Calculated properties

We ran revPBE+D3(BJ) on a (111)-oriented surface of Au (7.1 Å slab) and found that its E_vac − E_F is 5.1 eV. In the lab, it shows a work function of 5.33 eV (single crystal, (111) face, recommended from several methods). We ran GGA-PBE on the (0001) surface of Fe3Sn (P63/mmc) (6.4 Å film) and found that its E_vac − E_F is 4.6 eV. When a (010)-oriented surface of TiVSi2 (Cmmm) (6.3 Å slab) is calculated with GGA-PBE, the E_vac − E_F is 3.9 eV. We ran LDA on an atomically thin sheet of Ta2PdS6 (C2/m) (number of layers: 2) and found that its E_vac − E_F is 5.8 eV. When a (001)-oriented surface of Mo2CoS4 (C2/m) (16.1 Å slab) is calculated with r²SCAN, the E_vac − E_F is 5.1 eV. We ran GGA-PBEsol on a (101)-oriented surface of SrFe2As2 (I4/mmm) (7.5 Å slab) (remark: doubtful) and found that its E_vac − E_F is 3.5 eV. When a (100)-oriented surface of Ti2CSi (Imm2) (5.9 Å slab) is calculated with GGA-PBEsol, the E_vac − E_F is 4.1 eV. We ran GGA-PBE on a (100)-oriented surface of Rh2Co4Ni (Imm2) (5.2 Å slab) and found that its E_vac − E_F is 4.5 eV. We ran GGA-PBE on the (100) surface of ZrVSi (P4/nmm) (7.4 Å film) and found that its E_vac − E_F is 3.9 eV. When a (11-20)-oriented surface of HfTaNb2N4 (P3m1) (7.5 Å slab) is calculated with r²SCAN, the E_vac − E_F is 4.1 eV. We ran SCAN on a (0001)-oriented surface of Ge (P63/mmc) (12.0 Å slab) and found that its E_vac − E_F is 4.2 eV. Measurements on Ge (Fd-3m) find a work function of 5.02 eV (photoemission). When a (001)-oriented surface of ullmannite NiSbS (8.9 Å slab) is calculated with r²SCAN, the E_vac − E_F is 4.7 eV. We ran GGA-PBE on a (111)-oriented surface of Co (Fm-3m) (12.0 Å slab) and found that its E_vac − E_F is 5.1 eV. Measurements on Co (fcc, Fm-3m) find a work function of 5 eV. When a (100)-oriented surface of SrCu2Sb2 (P4/nmm) (9.0 Å slab) is calculated with GGA-PBEsol, the E_vac − E_F is 4.1 eV. We ran GGA-PBEsol on a (10-10)-oriented surface of Zr2NbN3 (P-3m1) (8.3 Å slab) and found that its E_vac − E_F is 3.7 eV. When an atomically thin sheet of FeSe (P4/nmm) (number of layers: 3) is calculated with GGA-PBE (remark: doubtful), the E_vac − E_F is 4.3 eV. When FeSe (P4/nmm) is measured, the work function is 5.05 eV (on the (001) face, by laser photoemission, on a cleaved crystal).